Computed values

Q: What does DFT (r2SCAN) give for monoclinic SnPbSi$_{4}$C$_{2}$Ge$_{4}$ (#8)?
A: The volume is 19.6 Å³/atom.

Q: What does PET-MAD-S 1.6 (machine-learned potential) give for rhombohedral Zr$_{2}$CN (#166)?
A: The volume is 12.6 Å³/atom.

Q: What does MACE-MPA-0 (machine-learned potential) give for Al4GeO8 (C2/m)?
A: The volume is 10.2 Å³/atom.

Q: What does EAM (force field) give for monoclinic CoNi$_{4}$Cu (#8)?
A: The volume is 11.2 Å³/atom.

Q: What does DFT (PBEsol) give for tetragonal Ti$_{4}$CN (#119)?
A: The volume is 12.7 Å³/atom.

Task: estimate the DFT (PBEsol) result for monoclinic BaSrF$_{2}$ClI (#6).
Answer: volume 24.4 Å³/atom

Task: estimate the DFT (PBEsol) result for monoclinic Y$_{2}$Sc$_{5}$N$_{7}$ (#12).
Answer: volume 12.0 Å³/atom

Task: estimate the DFT-LDA result for rhombohedral GeSb$_{2}$Se$_{2}$Te$_{2}$ (#160).
Answer: volume 26.3 Å³/atom

Q: What does DFT-LDA give for orthorhombic In$_{3}$AlSb$_{4}$ (#38)?
A: The volume is 32.4 Å³/atom.

Experimentally, Cs2SnI6 (Fm-3m) has a volume of 43.67 Å³/atom (293 K, diffraction).
Task: estimate the DFT (PBE) result for cubic Cs$_{2}$SnI$_{6}$ (#225).
Answer: volume 48.5 Å³/atom

Task: estimate the PBE+D3(BJ) result for SnGe (F-43m).
Answer: volume 29.2 Å³/atom

Q: What does PBE+D3(BJ) give for monoclinic TiSn$_{2}$Se$_{6}$ (#12)?
A: The volume is 23.9 Å³/atom.

Measurements on Mg (P63/mmc) find a volume of 23.24 Å³/atom (diffraction).
Q: What does DFT (PBEsol) give for cubic Mg (#225)?
A: The volume is 22.7 Å³/atom.

Experiment gives PtAl2 (Fm-3m) a volume of 17.20 Å³/atom (diffraction).
Task: estimate the DFT (PBEsol) result for fluorite-type PtAl$_{2}$ (#225).
Answer: volume 17.1 Å³/atom

When HfO2 (P21/c) is measured, the volume is 11.53 Å³/atom (diffraction).
Q: What does MACE-MPA-0 (machine-learned potential) give for o-HfO$_{2}$ (#29)?
A: The volume is 11.2 Å³/atom.

Task: estimate the DFT (PBEsol) result for rhombohedral SnSiGe$_{2}$ (#160).
Answer: volume 24.8 Å³/atom